According to r2SCAN, intermetallic Mg3Pd4In2 (space group P-3m1) has a bulk elastic modulus of 105 GPa.

At the r2SCAN level, ZrTi4Ir (space group C2/m) (+2.25% biaxial strain in the (001) plane) shows a longest Zr–X distance (X = first-shell neighbor) of 3.287 Å and a lattice strain perpendicular to the (001) planes of -1.826 %.

At the PBEsol level, strontium gallium silicide (Sr4GaSi3) (space group Pmm2) shows a calculated band gap of 0.00 eV.

According to WC, cobalt nickel phosphide (CoNiP) (space group P4/nmm) ((100) plane strained biaxially by +1.5%) has a mean in-plane stress σ∥ (positive = tensile) of 4.626 GPa.

At the PET-OMat-S (machine-learned potential) level, potassium lithium scandium bromide (K2LiScBr6) (space group I4/m) ((001) plane strained biaxially by +1.5%) shows an E_strain of 0.893 meV/atom and a mean in-plane stress σ∥ (positive = tensile) of 0.304 GPa.

According to HISS, pyrochlore-type lanthanum zirconium oxide has a calculated min. direct gap of 6.484 eV.

According to HSE06, intermetallic Y2ZnIn (space group Amm2) (remark: doubtful: it includes the strain energy of another functional's geometry) has an E_form of -0.47 eV per atom.

As measured, Pd3Ta (I4/mmm) has a volume of 15.01 Å³/atom (diffraction). According to PET-OMAD-S (machine-learned potential), TiAl3-type Pd3Ta has an atomic volume of 14.9 Å³/atom.

According to B1WC, SrFeBi2O6 (space group R3) (+2% uniaxial strain along [0001]) has a maximum spin magnetic moment on a single atom of 4.082 μB.

According to MACE-MPA-0+D3(BJ) (machine-learned potential), C7H8N4Te (space group P21) (-2% biaxial strain in the (010) plane) has an atomic volume of 11.2 Å³/atom.

At the MGGAC level, intermetallic TaMnIr2 (space group Pmmm) (remark: not the ground state) shows a N(E) within ~0.4 eV of EF of 0.644 states/eV per atom and a maximum spin magnetic moment on a single atom of 3.286 μB.

At the HSE06+D3 level, TiP2O6F2 (space group P-3) (at 1 GPa) shows a (V − V0)/V0 of -3.765 %.